First-principles data

formula & symmetry & theory & remark & result & observed \\
\hline
thallium(I) orthovanadate & R3m, No. 160 & r²SCAN & - & theoretical energy band gap 2.97 eV & - \\
PbDyLi$_2$ & Fm$\bar{3}$m, No. 225 & r²SCAN & 4f moments left out & total magnetic moment per atom 0.00 μB per atom & - \\
FePO$_3$F & Cmc2$_1$, No. 36 & r²SCAN+U & - & largest site-resolved magnetic moment 3.41 μ_B; magnetic polarization J 0.00 T; energy change from FM to the most stable non-FM ordering -3 meV per magnetic atom & - \\
HgNa$_2$Se$_2$ & P3m1, No. 156 & r²SCAN+rVV10 & - & ΔH$_f$ -0.86 eV atom⁻¹ & - \\
SrThF6 & Cmmm & HSE06 & - & theoretical energy band gap 8.92 eV & - \\
Fe$_2$Sr$_3$LiN$_3$ & Cccm, No. 66 & r²SCAN & - & total magnetic moment per atom 0.00 μB per atom & - \\
GdLiCl$_4$ & I4$_1$/a, No. 88 & r²SCAN & - & D$_{calc}$ 3.68 g/cm³; energy relative to the most stable decomposition products 1 meV atom⁻¹; E$_{coh}$ 4.22 eV atom⁻¹ & - \\
Li2ZnO2 & P21/c & r²SCAN & - & total magnetic moment per atom 0.00 μB per atom & - \\
Fe3Ni & Fm-3m & r²SCAN & - & ΔH$_f$ -0.04 eV atom⁻¹ & - \\
CaSiN2 & P3121 & an optimally tuned hybrid & - & theoretical energy band gap 5.43 eV & CaSiN2 (Pbca): optical gap 4.5 eV (at an unstated temperature, by diffuse reflectance) \\
ordered Cs$_{0.5}$Na$_{0.5}$HSe & I4/m, No. 87 & r²SCAN+rVV10 & - & D$_{calc}$ 3.50 g/cm³; energy relative to the most stable decomposition products 23 meV atom⁻¹; E$_{coh}$ 2.77 eV atom⁻¹ & - \\
bismuth iron oxide & Pmc2$_1$, No. 26 & r²SCAN+U & - & D$_{calc}$ 7.82 g/cm³ & BiFeO3 (R3c): density 8.4 g/cm³ \\
Fe2CoN & C2221 & r²SCAN & - & largest site-resolved magnetic moment 2.58 μ_B; magnetic polarization J 0.00 T; magnitude of the spin polarization at the Fermi level 0.0 %; energy change from FM to the most stable non-FM ordering -33 meV per magnetic atom & - \\
CaMg2P2 & P-3m1 & HSE06 & - & theoretical energy band gap 2.09 eV & - \\
PaO2Cl & P-3m1 & r²SCAN+rVV10 & - & D$_{calc}$ 7.00 g/cm³; energy relative to the most stable decomposition products 41 meV atom⁻¹; E$_{coh}$ 6.84 eV atom⁻¹ & - \\
V$_5$C$_4$ & I4/m, No. 87 & r²SCAN & - & D$_{calc}$ 5.70 g/cm³; energy relative to the most stable decomposition products 35 meV atom⁻¹; E$_{coh}$ 6.60 eV atom⁻¹; DOS at E$_F$ 0.54 per eV per atom & - \\